Simulation summary

Within r2SCAN, substitutional gallium on the sulfur site (site 2 of 3) in pentavanadium octasulfide (V5S8) (space group C2/m) (on 1 of 16 sublattice sites) is found to have a density of states within about 0.4 eV of the Fermi level of 0.306 states/eV per atom, a spin polarisation near the Fermi level of 84.92 %, a net spin moment of the cell of 21 μB and a largest spin moment on one atom of 2.219 μB.
A neutral antimony-on-tellurium antisite defect (6-fold site) in a sheet of ordered BiSbSe1.5Te1.5 (supercell size: 20 atoms, reference: pure elements) was studied in r2SCAN, where its formation energy equals 1.25 eV.
Within r2SCAN, substitutional manganese on the rhenium site in BaReF6 (space group R-3m) (on 1 of 8 sublattice sites) is found to have a net spin moment of the cell of 24 μB and a largest spin moment on one atom of 2.583 μB.
Li2BaSiSTe2Se (space group Cm) was studied in PET-OMat-S (machine-learned potential), where its bulk modulus equals 27 GPa.
Within PBEsol, cubic samarium dihydride is found to have a lattice constant a of 5.452 Å, a density of 6.247 g/cm³, a mean distance to the nearest neighbour of 2.361 Å and a shortest distance between two atoms of 2.361 Å. As measured, it has a = 5.376 Å (diffraction) and a density of 6.52 g/cm³.
The neutral niobium self-interstitial in NbTi2Si2C5 (space group P3m1) (supercell size: 30 atoms, reference: pure elements) was studied in r²SCAN+SOC (remark: doubtful: the cells may differ in a second way, such as a distortion that only some of them made, so their differences needn't come from the stated change), where its formation energy equals -0.54 eV.
Within r²SCAN+D3(BJ), the (100) surface of MgSc2Au2 (space group P4/mbm) (11.5 Å film) is found to have a surface energy of 1.80 J/m².
MnPdO4 (space group P21/c) was studied in HSE06, where its calculated widest gap near the Fermi level equals 1.468 eV, its calculated gap between filled and empty levels equals 1.468 eV and its largest spin moment on one atom equals 2.882 μB.
Pt7Ga2Sn (space group I4/mmm) was studied in PBEsol, where its lowest optical phonon at the zone centre (negative if imaginary) equals 58.75 cm⁻¹.
MoPt2Ag (space group P4/mmm) was studied in PET-MAD-S 1.6 (machine-learned potential), where its elastic constant C44 equals 86.59 GPa, its Poisson's ratio (Hill average) equals 0.289, its longitudinal speed of sound in a polycrystal equals 4.109 km/s, its transverse speed of sound in a polycrystal equals 2.239 km/s and its elastic Debye temperature equals 297.1 K.
Within optB86b-vdW, a sheet of VSnS4 (space group Pmn21) (2 layers) is found to have a spin polarisation near the Fermi level of 76.38 % and a largest spin moment on one atom of 0.899 μB.
Within r2SCAN, Ba substituting for Ca (12-fold site) in Ca3Au2Zn2Sb4 (space group P-3m1) (1 in 9) is found to have a density of states within about 0.4 eV of the Fermi level of 0.130 states/eV per atom.